compound & space group & case & functional & remark & result \\
\hline
monoclinic ZnMg$_{4}$O$_{5}$ & C2/m & - & a hybrid's calculation of manganese's light (HSE06 ΔSCF on r2SCAN+U's structure, scaled to measurement) & - & photon energy of Mn(II) emission 1.663 eV \\
monoclinic Ag$_{2}$Ba$_{3}$S$_{4}$ & C2/m & - & hybrid DFT (HSE06) & - & calculated E$_{gap}$ 2.6 eV \\
monoclinic Pt$_{8}$RhRe$_{2}$ & C2/m & interstitial beryllium (Be$_{i}$) & DFT (r2SCAN) & - & E$_{b}$ of one added Be atom -0.26 eV; ΔV on adding one Be atom 10.1 Å3; Δμ$_{tot}$ of the cell upon incorporation of a single Be atom 0.00 μB \\
tetragonal OsGaO$_{4}$ & I4$_{1}$md & - & DFT (r2SCAN) & - & atomic volume 10 Å^3/atom \\
tetragonal Ag$_{2}$SrGeSe$_{4}$ & I$\bar{4}$ & (213) slab & DFT (r2SCAN) & perhaps lowered by a distortion & specific surface energy 0.3 J/m² \\
tetragonal ScKSe$_{4}$ & P4/nbm & - & r2SCAN+rVV10 & - & magnetization M 0.0 μB/atom \\
monoclinic MnAgP$_{2}$S$_{6}$ & C2 & - & r2SCAN+rVV10 & - & atomic volume 21 Å^3/atom \\
trigonal Hf$_{6}$CN$_{2}$ & P$\bar{3}$1m & (2$\bar{1}$$\bar{1}$2) slab & DFT-PBEsol & - & specific surface energy 2.1 J/m² \\